Computed values

HSE06 gives Ba<sub>3</sub>NbFe<sub>2</sub>O<sub>9</sub> (space group P-3m1) a maximum local spin moment of 3.981 Bohr magnetons.

In experiments on La2ZnIrO6 (P21/c), the ordered moment is 0.87 μB (monoclinic double perovskite, for Ir, 1.8 K, neutron powder diffraction). HSE12s gives La2ZnIrO6 (space group P21/c, no. 14) a maximum local spin moment of 0.611 Bohr magnetons.

SOGGA predicts that Sc<sub>2</sub>CoGa (space group Fm-3m) (remark: not the ground state; doubtful) has a maximum local spin moment of 0.312 Bohr magnetons.

HISS gives the Tl<sub>2</sub>MnSnTe<sub>4</sub>(100) surface (space group I-42m) (4.2 Å slab) (remark: not the ground state) a maximum local spin moment of 4.698 Bohr magnetons.